DFT (PBE) run on Ga6NP3Sb2 [P3m1] (remark: doubtful) finished: density of electronic states g(E) within roughly 0.4 eV on either side of the Fermi level = 0.085 states/eV per atom
DFT (r2SCAN) run on NbV4Si3 [I4/mcm] finished: density of electronic states g(E) within roughly 0.4 eV on either side of the Fermi level = 0.694 states/eV per atom
DFT (r2SCAN) run on AuAg12In3 [No. 47], under uniaxial strain of +0.8% in the [010] direction finished: density of electronic states g(E) within roughly 0.4 eV on either side of the Fermi level = 0.278 states/eV per atom, elastic strain energy = 0.265 meV/atom, uniaxial stress (+ tensile, − compressive) = 0.647 GPa
DFT (PBEsol) run on Sr4Fe4O11 [No. 65], under uniaxial strain of -3% in the [001] direction finished: density of electronic states g(E) within roughly 0.4 eV on either side of the Fermi level = 0.392 states/eV per atom, spin polarisation in the vicinity of the Fermi level = -30.30 %, largest local spin magnetic moment μ_spin = 2.688 Bohr magnetons, elastic strain energy = 8.226 meV/atom, uniaxial stress (+ tensile, − compressive) = -7.781 GPa [experiment: unstrained Sr4Fe4O11 (orthorhombic oxygen-vacancy-ordered perovskite, Cmmm): ordered moment 3.55 μB (powder, for Fe, neutron diffraction)]